Computed values

YNiGe₃ [Cmmm]; PBE; cell volume per atom: 18.3 Å³ per atom
Ti₂CS MAX phase; HSE06; cell volume per atom: 12.2 Å³ per atom [lab value: volume 12.49 Å³/atom (diffraction)]